Simulation summary

TaNb3Co4Si4 (P-43m) / DFT-HSE06 / computed band gap 1.60 eV
SrPb3S4 (strontium lead sulfide) (Cmmm, no. 65) / DFT-PBEsol / energy of formation -0.97 eV per atom
Ga3Al3TeSe2S3 (P31m, no. 157), biaxial ε∥ = +2%, (0001) plane / DFT (LDA) / energy relative to the unstrained cell 6.320 meV/atom / mean in-plane stress, positive in tension 2.173 GPa
L10 FePt (P4/mmm), +2% uniaxial strain along [100] / r²SCAN-L / net moment 1.69 μB per atom [measured: unstrained FePt (P4/mmm): net moment 1.7 μB/atom]
rock-salt InN (Fm-3m, no. 225) / r²SCAN+rVV10 / volume 12.6 Å³ per atom [measured: InN (P63mc): volume 15.39 Å³/atom (diffraction)]
La3As2P (P-3m1, no. 164) / DFT-HSE06 / bulk modulus 72 GPa
CdY2Ag intermetallic (P4/mmm, no. 123) / mBEEF / density of states within about 0.2 eV of the Fermi level 0.697 states/eV per atom / mean Fermi velocity 4.048 10⁵ m/s
CaRu2P2 (Fmmm) / r²SCAN+SOC / volume 16.1 Å³ per atom
InGa6As5Sb2 (Imm2, no. 44), external pressure of 1.5 GPa / DFT-r2SCAN / lowest optical phonon at the zone centre (negative if imaginary) 33.48 cm⁻¹
vacancy-ordered double perovskite Rb2PtBr6 / DFT-HSE06 / computed smallest direct gap 2.420 eV
GaAl2PAs2 (I-4m2, no. 119), ε_biax = +3.6% in the (001) plane, all other strains zero / DFT-r2SCAN / energy relative to the unstrained cell 29.92 meV/atom / mean in-plane stress, positive in tension 5.657 GPa
Cd2ZnSe3 (cadmium zinc selenide) (Cc, no. 9) / DFT-HSE06 / highest zone-centre vibration of the computed cell 204.3 cm⁻¹
Li4Al4SiGe3 (P-43m, no. 215) / PBE0 (remark: doubtful: it includes the strain energy of another functional's geometry) / energy of mixing from LiAlGe and LiAlSi in the F-43m structure 0.081 meV/atom
InSnSb (indium tin antimonide) (P6_3mc, no. 186), uniaxially strained by -2.4% along [0001] / DFT-r2SCAN / energy relative to the unstrained cell 2.275 meV/atom / uniaxial stress, positive in tension -1.033 GPa
Cu2AuIn2 intermetallic (P3m1, no. 156), at the lattice parameters of Ni2AuIn2 / WC / density of states within about 0.2 eV of the Fermi level 0.244 states/eV per atom
ordered GaP0.8Sb0.2 (Imm2, no. 44), biaxial ε∥ = +1%, (100) plane / GFN1-xTB (tight binding) (remark: without LO-TO splitting) / top optical phonon 326 cm⁻¹
Y4HfRu intermetallic (P4/mmm, no. 123) / PET-MAD-S 1.6 (machine-learned potential) / elastic constant C44 27.23 GPa / Poisson's ratio (Hill average) 0.282 / longitudinal speed of sound in a polycrystal 3.664 km/s / transverse speed of sound in a polycrystal 2.020 km/s / elastic Debye temperature 223.5 K
ZrAuInSn intermetallic (Pmmm, no. 47) / HSEsol+SOC / computed band gap 0.00 eV
Sc2Co3Al intermetallic (R-3m, no. 166) / MS-B86bl / energy of formation -0.36 eV per atom
Ca5B3O9F (Cm, no. 8), under uniaxial strain of +1.5% in the [010] direction, other dimensions fixed / DFT-r2SCAN / energy relative to the unstrained cell 1.414 meV/atom / uniaxial stress, positive in tension 2.375 GPa
WRuN (tungsten ruthenium nitride) (P2/m, no. 10) / HISS / density of states within about 0.2 eV of the Fermi level 0.353 states/eV per atom
Pb2CdS2Se (Cm, no. 8), biaxial ε∥ = +1%, (001) plane / DFT-PBEsol / lowest optical phonon at the zone centre (negative if imaginary) 34.99 cm⁻¹
KNa2CuO2 (potassium sodium copper oxide) (I4/mmm, no. 139) / DFT-PBEsol / lowest optical phonon at the zone centre (negative if imaginary) 92.29 cm⁻¹ / mean electronic relative permittivity 3.503 / long-wavelength refractive index (mean over directions) 1.872 / birefringence (extraordinary less ordinary index) 0.083
HfSi5C6 (R3, no. 146) / CHGNet 0.3.0 (machine-learned potential) / volume 11.1 Å³ per atom